First-principles data

Compound	Symmetry	Functional	Shear modulus [GPa]	Elastic modulus (E) [GPa]	Poisson ratio	ρ_calc [g cm⁻³]	Bulk modulus (K) [GPa]	A^U	lab value
Hf3TiFe8	R3m	r2SCAN	95.0	236	0.24	10	152	0.13	-
orthorhombic NiCu	Pmma	r2SCAN	66.7	179	0.34	9.28	187	0.33	Cu0.5Ni0.5 (alloy, Fm-3m): Young's modulus 200 GPa (film, homogeneous annealed foil, (111) texture, in-plane, microtensile test)
triclinic Ca2CrF8	P-1	r2SCAN+U	27.6	73.7	0.33	3.31	73.1	7.1	-
tetragonal CrMn2GaN	P4/mmm	r2SCAN	73.0	183	0.25	6.58	122	0.24	-
tetragonal CrNi5Sb	P4/mmm	r2SCAN	68.9	182	0.32	8.59	167	1.1	-
SrPbGeO4	P212121	r2SCAN	38.1	95.4	0.25	6.54	63.6	0.14	-
Zr6C2O3N	C2/m	r2SCAN	113	289	0.27	7.02	213	0.35	-
Mg15In	P-6m2	r2SCAN	22.7	57.4	0.27	2.21	40.9	0.10	-
tetragonal La2YSi2	P4/mbm	r2SCAN	45.3	111	0.23	5.19	67.4	0.21	-
tetragonal Mg2Co2Ga	P4/mbm	r2SCAN	47.9	123	0.28	5.19	92.0	0.67	-
orthorhombic Ca3MnN3	Cmcm	r2SCAN	56.0	141	0.25	3.39	95.3	0.15	-
orthorhombic Tm3Ir3Ga8	Immm	r2SCAN	58.5	150	0.28	11.1	114	0.20	-
Hf2RuZn	P4/mmm	r2SCAN	82.0	210	0.28	12.6	159	0.17	-
hexagonal BaC6	P6_3/mmc	r2SCAN	95.0	235	0.23	4.07	106	16	-
monoclinic scandium(III) sulfide	C2/c	r2SCAN	43.5	107	0.23	2.91	63.9	0.34	Sc2S3 (orthorhombic, Fddd): density 2.91 g/cm³ (298 K)
tetragonal BaCaMn2O5	P4/mmm	r2SCAN+U	88.2	218	0.24	5.44	130	0.65	-
cubic perovskite strontium metasilicate	-	r2SCAN	164	397	0.21	5.55	229	1.1	bulk modulus 211 GPa (diamond-anvil cell P-V data); SrSiO3 (monoclinic, C2/c): density 3.65 g/cm³
tetragonal CaIrSn5	P4/mmm	r2SCAN	24.8	66.6	0.34	8.04	69.9	0.15	-
tetragonal LaYSn6	P4/mmm	r2SCAN	21.9	58.7	0.34	7.29	60.7	1.2	-
C14H14N4O4	P-1	r2SCAN+rVV10	9.6	24.8	0.29	1.55	13.8	8.4	-
rhombohedral K7Nb(SO4)6	R-3	r2SCAN	14.8	37.4	0.27	2.52	26.7	0.98	-
KPrSiSe4	P21	r2SCAN+rVV10	14.3	36.0	0.26	4.36	24.0	0.69	KPrSiSe4 (monoclinic): density 4.357 g/cm³ (single crystal, calculated from X-ray cell)
orthorhombic Rh2InP	Pmmn	r2SCAN	67.5	177	0.31	8.93	158	0.57	-
tetragonal NiPd4	I4/mmm	r2SCAN	67.0	180	0.34	11.4	187	0.83	-